Crystal; Space group; Case; Theory; Remark; Result; lab value
DyPSe3S; P-1; point defect Dy_{i}; r2SCAN+rVV10 with HSE06 band edges; further charges may be stable; emission bandwidth at 300 K for electron capture by a center of charge +3 0.30 eV; -
C6H2PO2F5; P21; Cl on F's site, site 2a at 0.22 0.74 0.64, in the growth that favours it most; r2SCAN+rVV10 with HSE06 band edges; Its formation energy is below zero at every Fermi level, so either the crystal takes up this defect in bulk, or a competing phase that would limit it isn't listed; E_form (E_F at midgap) -0.15 eV; -
anatase TiO2; I41/amd; Mg_{Ti}-V_{O} pair; DFT-HSE06; "Mg_Ti–v_O(+2) is lower with its parts further apart; the host may rearrange around Mg_Ti–v_O(+2); the host may rearrange around Mg_Ti(+2)"; E_b (positive if bound) for Fermi level at the host's own trapped hole's level -0.15 eV; -
monoclinic ZrO2; P21/c; Cl_{O}-H_{i} pair; DFT-HSE06; -; "net magnetic moment of the defect with charge +4 0 μ_B; net magnetic moment of the defect with charge +2 0 μ_B; net magnetic moment of the defect with charge 0 0 μ_B; net magnetic moment of the defect with charge -1 1 μ_B"; -
ZrVO4; I41/a; (112) slab, O termination above 2 O, from the bulk band edges; DFT-HSE06; -; CBM depth below vacuum 4.63 eV; -
MgPSeS2; C2/m; point defect F_{S}; r2SCAN+rVV10 with HSE06 band edges; -; "unpaired electron count at charge +1 0.00; unpaired electron count at charge 0 1; unpaired electron count at charge -1 0.00"; -
Bi2Si2O7; C2/m; point defect P_{Si}, in the growth that favours it most; r2SCAN with HSE06 band edges; further charges may be stable; E_form (E_F at midgap) -0.24 eV; -
Ag(AsF6)F; Pnma; -; DFT-r2SCAN; -; cell volume per atom 14.6 Å^3/atom; volume 14.52 Å³/atom (diffraction)
Sc7Si2Te2; Imm2; (011) slab, Sc termination above Sc and Te; DFT-r2SCAN; -; electron work function 3.13 eV; -
YCrWO6; Pna21; (210) slab, O (out of 7 O) termination above 3 O, O, YW, Cr, CrW, 6 O (out of 7 O) and O; r2SCAN+U; -; theoretical electronic band gap of the surface 1.77 eV; -
Cu2ZnSnTe3Se; Cm; (001) slab, half a layer of Cu termination above TeSe; r2SCAN+rVV10; -; electron work function 4.79 eV; -
SmZnTl; P63/mmc; (20-23) slab, half a layer of Sm termination above Zn; DFT-r2SCAN; -; tensile surface stress τ averaged over in-plane directions 0.7 N/m; -
BaGa(BO3)F2; P63/m; point defect S_{F}; r2SCAN with HSE06 band edges; further charges may be stable; "zero-phonon line energy E_ZPL for capture of an electron by the defect with charge 0 4.12 eV; relaxation energy for electron capture in charge state 0 1.12 eV; mean energy of the phonons coupled to electron capture by a center of charge 0 56 meV; lower bound to the Huang-Rhys S factor for electron capture at a centre in charge state 0 20.1; classical barrier for electron capture by multiphonon emission at a center of charge 0 2.02 eV; peak photon energy emitted if electron capture by the 0 charge state is radiative 3.00 eV"; -
As5Te7I; Cm; (20-1) slab, Te termination above Te and As, from the bulk band edges; r2SCAN+rVV10; -; valence band maximum below the vacuum level 4.69 eV; -
PtGeSe; Pca21; point defect P_{Se}; DFT-HSE06; -; "(0/-) defect level above the top of the valence band 0.00 eV; (0/-) defect level below the bottom of the conduction band 0.85 eV"; -
K2PdCl4; P4/mmm; (110) slab, half a layer of K termination above Cl, from the bulk band edges; DFT-HSE06; -; CBM depth below vacuum 2.69 eV; -
CaAg2F6; P-1; (1-10) slab, F termination above F, F and CaAg2; r2SCAN+rVV10; -; local magnetic moment of the topmost Ag atoms 0.56 μ_B; -
Zr5CuSn3; P63/mcm; (0001) surface, ending in ZrCu (out of Zr2Cu) over Zr3Sn3; DFT-r2SCAN; -; electron work function 3.51 eV; -
ScSiTe3; P-31m; point defect V_{Si}, in the growth that favours it most; r2SCAN+rVV10 with HSE06 band edges; further charges may be stable; "energy of formation for net charge +2 with the electron chemical potential at the VBM 1.04 eV; energy of formation for net charge +1 with the electron chemical potential at the VBM 1.29 eV; energy of formation for net charge 0 with the electron chemical potential at the VBM 1.76 eV; energy of formation for net charge -1 with the electron chemical potential at the VBM 2.46 eV; energy of formation for net charge -2 with the electron chemical potential at the VBM 3.11 eV"; -
ordered Hf0.5Zr0.5O2; P21; point defect V_{O}, site 2a at 0.43 0.14 0.37; DFT-HSE06; further charges may be stable; "(2+/+) defect level above the top of the valence band 3.66 eV; (2+/+) defect level below the bottom of the conduction band 2.07 eV; (+/0) defect level above the top of the valence band 4.10 eV; (+/0) defect level below the bottom of the conduction band 1.63 eV; (0/-) defect level above the top of the valence band 5.05 eV; (0/-) defect level below the bottom of the conduction band 0.68 eV"; -
KNaS; Pnma; self-trapped electron polaron; DFT-r2SCAN; no self-trapped carrier was found; trapping energy E_trap 0.00 eV; -
galena (PbS); -; point defect Cr_{i}; r2SCAN+rVV10 with HSE06 band edges; further charges may be stable; "unpaired electron count at charge +3 3; unpaired electron count at charge +2 4; unpaired electron count at charge +1 5"; -
ordered In0.25Ga0.75N; Cm; point defect Ga_{In}, in equilibrium with the phases into which the crystal would decompose; r2SCAN with HSE06 band edges; Its formation energy is below zero at every Fermi level, so either the crystal takes up this defect in bulk, or a competing phase that would limit it isn't listed; E_form (E_F at midgap) -0.46 eV; -
orthorhombic AgInS2; -; (010) slab, AgInS2 termination above AgInS2, from the bulk band edges; DFT-r2SCAN; -; CBM depth below vacuum 5.04 eV; -
Sr3InP3; Pnma; (101) slab, Sr (out of SrP) termination above P (out of SrP) and Sr, from the bulk band edges; r2SCAN+rVV10; -; valence band maximum below the vacuum level 2.77 eV; -
La2MgNi2; P4/mbm; (201) slab, Ni termination above La; DFT-r2SCAN; -; specific surface energy 0.92 J/m2; -
LaY7O12; C2/c; interstitial La; r2SCAN with HSE06 band edges; -; "unpaired electron count at charge +3 0.00; unpaired electron count at charge +2 1; unpaired electron count at charge +1 2; unpaired electron count at charge 0 1; unpaired electron count at charge -1 2; unpaired electron count at charge -2 3"; -
Ba3Ge5; Cmcm; (110) slab, Ge termination above Ge and 2 Ba; DFT-r2SCAN; -; specific surface energy 0.56 J/m2; -
Sc2S3; C2/m; point defect V_{Sc}, site 2d at 0 0.5 0.5; DFT-HSE06; -; "(+/-) defect level above the top of the valence band 0.76 eV; (+/-) defect level below the bottom of the conduction band 1.15 eV; (-/3-) defect level above the top of the valence band 0.86 eV; (-/3-) defect level below the bottom of the conduction band 1.06 eV"; -
Ca11Al14O32; C2; point defect N_{O}, site 4c at 0.15 0.55 0.44; r2SCAN with HSE06 band edges; -; "unpaired electron count at charge +1 2; unpaired electron count at charge 0 1; unpaired electron count at charge -1 0.00"; -
Gd2Co7-type La2Ni7; -; (10-11) slab, La termination above Ni, La and Ni; DFT-r2SCAN; -; electron work function 2.76 eV; -
HfMnSi; Pnma; (001) slab, Mn termination above Si; DFT-r2SCAN; -; vertical relaxation of surface manganese (negative towards the centre of the slab) 0.04 Å; -